Simulation summary

Formula  Symmetry  System  Theory  Remark  Result  expt.
awaruite (Ni3Fe)  -  -  LDA  -  a-axis lattice constant 3.449 Å; calculated density 9.386 g/cc; average distance from each atom to its closest neighbor 2.439 Å; minimum first-shell distance around Ni 2.439 Å; maximum distance from Ni to its first-shell neighbors 2.439 Å  a = 3.552 Å (ordered Cu3Au type)
MgZn2O3  No. 146  external pressure of 5 GPa  PBEsol  -  a-axis lattice constant 5.575 Å; unit cell dimension c 15.33 Å; calculated density 4.904 g/cc; average distance from each atom to its closest neighbor 1.948 Å; minimum first-shell distance around Mg 1.940 Å; maximum distance from Mg to its first-shell neighbors 1.961 Å  -
PtPdGe2  Pmc21  +1% uniaxial strain along [001]  PBEsol  -  a-axis lattice constant 3.624 Å; cell length b 6.125 Å; unit cell dimension c 5.785 Å; calculated density 11.56 g/cc; average distance from each atom to its closest neighbor 2.490 Å; minimum first-shell distance around Pt 2.480 Å  -
Ga2AlN3  No. 8  under biaxial strain of +1.5% in the (001) plane  PBEsol  -  a-axis lattice constant 11.79 Å; cell length b 3.205 Å; unit cell dimension c 7.417 Å; calculated density 5.120 g/cc; average distance from each atom to its closest neighbor 1.926 Å; minimum first-shell distance around Ga 1.937 Å  -
GeBiGaS4  No. 119  -  PBE  -  a-axis lattice constant 5.470 Å; unit cell dimension c 10.50 Å; calculated density 5.070 g/cc; average distance from each atom to its closest neighbor 2.580 Å  -
CuSn2ZnO4  No. 99  external pressure of 8 GPa  r2SCAN+rVV10  -  a-axis lattice constant 3.735 Å; unit cell dimension c 7.182 Å; calculated density 7.131 g/cc; average distance from each atom to its closest neighbor 2.011 Å; minimum first-shell distance around O 1.904 Å; maximum distance from O to its first-shell neighbors 2.148 Å  -
V5SiBi2  No. 140  -  PBE  -  a-axis lattice constant 10.29 Å; unit cell dimension c 4.931 Å  -
WMoSSe3  Cm  -1.6% biaxial strain in the (100) plane  PBE+D3(BJ)  -  a-axis lattice constant 26.05 Å; cell length b 3.194 Å; unit cell dimension c 5.527 Å; calculated density 8.108 g/cc; average distance from each atom to its closest neighbor 2.477 Å; minimum first-shell distance around Mo 2.399 Å  -
ordered Sc0.5In0.5N  No. 8  -  PBE  -  a-axis lattice constant 12.62 Å; cell length b 3.567 Å; unit cell dimension c 6.145 Å; calculated density 5.132 g/cc; average distance from each atom to its closest neighbor 2.125 Å; conventional unit-cell parameter β 118.5 deg  -
ordered Cd0.5Zn0.5S  No. 115  external pressure of 4.5 GPa  PBEsol  -  a-axis lattice constant 3.850 Å; unit cell dimension c 5.575 Å; calculated density 4.862 g/cc; average distance from each atom to its closest neighbor 2.336 Å; minimum first-shell distance around Zn 2.293 Å; maximum distance from Zn to its first-shell neighbors 2.293 Å  -
ordered Mg0.5Zn0.5O  No. 12  -  PBE  -  a-axis lattice constant 10.08 Å; cell length b 3.039 Å; unit cell dimension c 5.251 Å; calculated density 5.104 g/cc; average distance from each atom to its closest neighbor 2.134 Å; conventional unit-cell parameter β 100.1 deg  -
Cd3In  No. 166  -  PBE  doubtful  a-axis lattice constant 3.382 Å; unit cell dimension c 28.86 Å; average distance from each atom to its closest neighbor 3.072 Å  -
tetragonal PbTiO3  P4mm  -  PBE  -  a-axis lattice constant 3.837 Å; unit cell dimension c 4.767 Å; calculated density 7.171 g/cc; average distance from each atom to its closest neighbor 1.990 Å  a = 3.904, c = 4.152 Å (tetragonal perovskite, 300 K), density 7.9 g/cm³ (single crystal)
Ni5Au8Cu2  No. 71  -  PBE  -  a-axis lattice constant 2.841 Å; cell length b 10.91 Å; unit cell dimension c 14.29 Å  -
Mn2Tc2O7  No. 141  -  PBE+U  -  a-axis lattice constant 7.132 Å; unit cell dimension c 10.12 Å  -
AlBN2  No. 156  -  PBE  -  a-axis lattice constant 2.860 Å; unit cell dimension c 9.395 Å; calculated density 3.284 g/cc; average distance from each atom to its closest neighbor 1.665 Å  -
KZnP  No. 194  -  PBE  -  a-axis lattice constant 4.094 Å; unit cell dimension c 10.22 Å; calculated density 3.032 g/cc; average distance from each atom to its closest neighbor 2.736 Å; minimum first-shell distance around K 3.481 Å; maximum distance from K to its first-shell neighbors 3.481 Å  a = 4.09, c = 10.14 Å (diffraction)
HgZn2SeTe2  No. 119  -  PBE  -  a-axis lattice constant 4.372 Å; unit cell dimension c 18.63 Å; calculated density 6.205 g/cc; average distance from each atom to its closest neighbor 2.640 Å  -
gray antimony (Sb)  -  under uniaxial strain of +2% in the [11-20] direction  PBEsol  -  a-axis lattice constant 4.326 Å; unit cell dimension c 10.97 Å; calculated density 6.732 g/cc; average distance from each atom to its closest neighbor 2.919 Å; minimum first-shell distance around Sb 2.919 Å; maximum distance from Sb to its first-shell neighbors 3.305 Å  unstrained Sb (arsenic structure, R-3m): a = 4.31, c = 11.279 Å (299 K, X-ray diffraction); unstrained Sb (α, R-3m): density 6684 kg/m³ (293 K)
Hf2ZrVSe8  P-3m1  -  rVV10  -  a-axis lattice constant 3.739 Å; unit cell dimension c 24.40 Å; calculated density 6.357 g/cc; average distance from each atom to its closest neighbor 2.671 Å  -
LiBS2  No. 160  external pressure of 4 GPa  PBE  -  a-axis lattice constant 3.312 Å; unit cell dimension c 18.32 Å; calculated density 2.343 g/cc; average distance from each atom to its closest neighbor 1.953 Å; minimum first-shell distance around B 1.757 Å; maximum distance from B to its first-shell neighbors 1.757 Å  -
Mg2SiO4  No. 139  external pressure of 2.5 GPa  PBE  -  a-axis lattice constant 3.484 Å; unit cell dimension c 10.70 Å; calculated density 3.599 g/cc; average distance from each atom to its closest neighbor 1.816 Å; minimum first-shell distance around Mg 1.952 Å; maximum distance from Mg to its first-shell neighbors 1.952 Å  Mg2SiO4 (Pnma) at ambient pressure: density 3.2 g/cm³ (theoretical density)
fluorite-type CoSi2  Fm-3m  -  PBEsol  -  a-axis lattice constant 5.327 Å; calculated density 5.059 g/cc; average distance from each atom to its closest neighbor 2.306 Å  a = 5.376 Å (fluorite type), density 4.95 g/cm³ (cubic)
ordered MoVS3.5Te0.5  No. 156  -  PBE+D3(BJ)  -  a-axis lattice constant 3.191 Å; unit cell dimension c 23.93 Å; calculated density 5.081 g/cc; average distance from each atom to its closest neighbor 2.402 Å  -
Fe5Si3  No. 193  -  PBEsol  -  a-axis lattice constant 6.617 Å; unit cell dimension c 4.622 Å; calculated density 6.886 g/cc; average distance from each atom to its closest neighbor 2.289 Å; minimum first-shell distance around Si 2.282 Å; maximum distance from Si to its first-shell neighbors 2.694 Å  a = 6.759, c = 4.72 Å (D8_8), density 6.46 g/cm³ (Mn5Si3 type)
PbCdS2  P3m1  -  PBE  -  a-axis lattice constant 4.253 Å; unit cell dimension c 7.840 Å; calculated density 5.188 g/cc; average distance from each atom to its closest neighbor 2.640 Å  -
AgInB2C2  P-3m1  at 3 GPa  PBEsol  -  a-axis lattice constant 2.802 Å; unit cell dimension c 9.455 Å; calculated density 6.931 g/cc; average distance from each atom to its closest neighbor 1.988 Å  -
orthorhombic SiSe2  -  under biaxial strain of -0.75% in the (001) plane  r2SCAN+D3(BJ)  -  a-axis lattice constant 5.900 Å; cell length b 9.599 Å; unit cell dimension c 5.841 Å; calculated density 3.736 g/cc; average distance from each atom to its closest neighbor 2.280 Å; minimum first-shell distance around Si 2.280 Å  SiSe2 (Ibam): a = 5.998 Å (structure determination, on the paper's own axes); unstrained SiSe2 (Ibam): density 3.65 g/cm³
SnMoS4  No. 74  external pressure of 0.5 GPa  PBEsol  -  a-axis lattice constant 6.534 Å; cell length b 7.491 Å; unit cell dimension c 10.55 Å; calculated density 4.412 g/cc; average distance from each atom to its closest neighbor 2.425 Å; minimum first-shell distance around Mo 2.375 Å  -
Cu2FeSnS4  I-42m  +1.5% uniaxial strain along [110]  PBE  -  a-axis lattice constant 5.526 Å; unit cell dimension c 10.64 Å; calculated density 4.394 g/cc; average distance from each atom to its closest neighbor 2.335 Å; minimum first-shell distance around S 2.303 Å; maximum distance from S to its first-shell neighbors 2.514 Å  unstrained Cu2FeSnS4 (stannite, I-42m): density 4.4 g/cm³ (mineral specific gravity); unstrained Cu2FeSnS4 (tI16 sphalerite superstructure, I-42m): a = 5.47, c = 10.75 Å
ZnSiO3  No. 44  -  r²SCAN  -  a-axis lattice constant 2.743 Å; cell length b 10.85 Å; unit cell dimension c 5.851 Å; calculated density 5.399 g/cc; average distance from each atom to its closest neighbor 1.827 Å  ZnSiO3 (ilmenite, R-3): density 5.253 g/cm³ (X-ray density, powder X-ray diffraction)
WC-type NbN  P-6m2  -  PBEsol  -  a-axis lattice constant 2.934 Å; unit cell dimension c 2.856 Å; calculated density 8.340 g/cc; average distance from each atom to its closest neighbor 2.215 Å  a = 2.95, c = 2.772 Å (WC type, N-deficient, NbN0.80-NbN0.90); NbN (fcc, Fm-3m): density 8.4 g/cm³ (298 K)